## β-Mg2P2O7
r2SCAN+rVV10 results
calculated band gap Eg: 6.31 eV

## marcasite-type OsSb2
r2SCAN results
polycrystalline shear modulus in the Voigt-Reuss-Hill approximation: 99.13 GPa
polycrystalline Young's modulus (Hill): 240.9 GPa
VRH Poisson's ratio: 0.215
longitudinal sound speed in the polycrystalline material: 4.965 km s⁻¹
aggregate shear-wave velocity VS: 2.991 km s⁻¹

## CuPt-ordered InAlP2 (space group R3m, no. 160), at a pressure of 2 GPa
HSE06 results
calculated smallest valence-to-conduction band gap at the same k-point: 2.580 eV
experiment: Al0.5In0.5P (alloy, F-43m): smallest direct gap = 2.69 eV (film, 5 K)

## SrSe (space group R3m)
PBE0 results
calculated band gap Eg: 3.87 eV
experiment: SrSe (NaCl type, Fm-3m): band gap = 3.81 eV (single crystal, 2 K, indirect, X conduction band to Γ valence band)